Simulation summary

Compound	Space group	Case	Method	Result	observed
Cu2NiSn	Fm-3m	-	optB86b-vdW	net magnetic moment 0.00 μB/atom	-
LiEuPSe4	Ama2	-	revPBE	spin moment of Eu 6.81 μB	-
praseodymium orthoaluminate	R-3c	-	BLYP	formation energy -3.33 eV/atom	-
CsYZnSe3	Cmcm	-	rVV10	formation energy -1.43 eV/atom	-
gadolinium hexaboride	Pm-3m	-	DFT-LDA	spin moment of Gd 6.75 μB	ordered moment 6.9 μB (for Gd, by neutron diffraction)
MgCu2-type NdPt2	-	-	r2SCAN+D3	lattice constant a 7.718 Å	a = 7.694 Å (C15 Cu2Mg type)
MnB4	P21/c	-	GGA-PBE	isotropic shear modulus 240 GPa; isotropic Young's modulus 557 GPa; isotropic Poisson's ratio 0.162; elastic constant C11 524 GPa; elastic constant C12 88.5 GPa; elastic constant C13 103 GPa	-
KAg2SbS4	I-42m	-	vdW-DF-cx	lattice constant a 6.840 Å; lattice constant c 8.388 Å	a = 6.886, c = 8.438 Å (diffraction)
calcite-type FeBO3	R-3c	-	r2SCANh	volume 8.9 Å³/atom	volume 8.95 Å³/atom (diffraction)
CsCl-type TiCo	-	-	r2SCAN0	lattice constant a 3.025 Å	a = 2.991 Å
Yb2CdS4 thiospinel	-	-	r²SCAN	spin moment of Yb 0.76 μB	-
YCd4O(BO3)3	Cm	based on the r2SCAN crystal structure	HSE06 with spin-orbit coupling	computed least direct gap 3.90 eV	-
vanadium aluminium carbide MAX phase	-	-	OFR2	bulk modulus 185 GPa	bulk modulus 201 GPa (powder, synchrotron X-ray diffraction in diamond-anvil cell)
EuAuSb	P6_3/mmc	-	r2SCAN+D4	net magnetic moment 2.33 μB/atom	saturation moment per atom 2.273 μB (single crystal, in a saturating field, in the basal plane, Isothermal magnetization at 2 K)
GdAg2	I4/mmm	-	GGA-PBEsol	spin moment of Gd 6.99 μB	-
zinc-blende CuCl	F-43m	-	rev-vdW-DF2	elastic constant C33 60.0 GPa; elastic constant C44 11.5 GPa; elastic constant C66 11.5 GPa	C44 15.35 GPa (sphalerite)
WAl4	Cm	-	revPBE+D3	volume 15.4 Å³/atom	-
hcp zirconium	-	-	PBE0	isotropic shear modulus 56.4 GPa; isotropic Young's modulus 142 GPa; isotropic Poisson's ratio 0.263; elastic constant C11 176 GPa; elastic constant C12 62.7 GPa; elastic constant C13 61.3 GPa	shear modulus 34.1 GPa (hcp), Young's modulus 96.5 GPa (298 K), Poisson's ratio 0.35 (α (hcp), 298 K), C11 143.4 GPa (single crystal, ultrasonic), C12 72.8 GPa (single crystal, ultrasonic), C13 65.4 GPa (α, single crystal)
B2 YRh	-	-	r²SCAN	spin moment of Rh 0.00 μB	-
filled skutterudite CeFe4P12	-	-	optB88-vdW	bulk modulus 153 GPa	bulk modulus 162 GPa (filled skutterudite, high-pressure X-ray diffraction)
strontium metatantalate	Pnma	based on the r2SCAN crystal structure	HSE06 with spin-orbit coupling	computed band gap 4.84 eV	band gap 4.4 eV (powder, diffuse-reflection absorption spectroscopy)
cubic zinc monoselenide	-	-	PET-MAD, harmonic, on a structure that the potential relaxed and DFT didn't	TO phonon at Γ 208 cm⁻¹	zone-centre TO phonon 205 cm⁻¹ (zincblende)
KBaB5O9	P2_1/c	-	rVV10	formation energy -2.67 eV/atom	-
EuCdGeS4	Ama2	-	r2SCANh	formation energy -1.18 eV/atom	-